compound  symmetry  case  functional  remark  highest phonon wavenumber at q = 0 (without LO–TO splitting) [1/cm]  measured
MoTe2  -  sheet, +1.2% biaxial strain in its plane  PBE  without LO-TO splitting  284  -
ZrCuP  P-62m  -  SevenNet-l3i5 (machine-learned potential)  without LO-TO splitting  277  -
K3ClBr2  P-6m2  keeping the Tl3ClBr2 lattice  PBEsol  without LO-TO splitting  172  -
MnRh2NiAl4  Cmmm  -  SevenNet-l3i5 (machine-learned potential)  without LO-TO splitting  374  -
δ-WN  P-6m2  +1.6% uniaxial strain along [1-100]  SevenNet-0 (machine-learned potential)  without LO-TO splitting  308  -
Al3As2Sb  P3m1  -  LDA  without LO-TO splitting  375  -
cubic cadmium telluride  -  +1% (110) biaxial strain  PET-OMAD-S (machine-learned potential)  without LO-TO splitting  141  unstrained CdTe (F-43m): highest zone-centre phonon = 141 cm⁻¹ (Raman scattering)
wurtzite cadmium selenide  -  +0.5% strain applied along the [0001] axis  PET-OMat-S+D3(BJ) (machine-learned potential)  without LO-TO splitting  185  -
SnPb7  Pmm2  -  MACE-MPA-0 (machine-learned potential)  without LO-TO splitting  129  -
w-BN  P63mc  -  PW91  without LO-TO splitting  1116  BN (hexagonal, P63/mmc): highest zone-centre phonon = 1370 cm⁻¹ (Lorentz oscillator parameters from literature infrared data)
Cd2SeTe  P3m1  at 2 GPa  bond-order (force field)  without LO-TO splitting  225  -
tetragonal sodium niobium oxide  P4/mbm  -  PBE  doubtful; without LO-TO splitting  855  -